DFT (r2SCAN) run on triclinic Ag1 O3 Sb1 in P-1, no. 2 finished: volume per atom = 14 Å3/atom [experimental value: Ag1 O3 Sb1 (Fd-3m): volume 13.44 Å³/atom (298 K, diffraction)]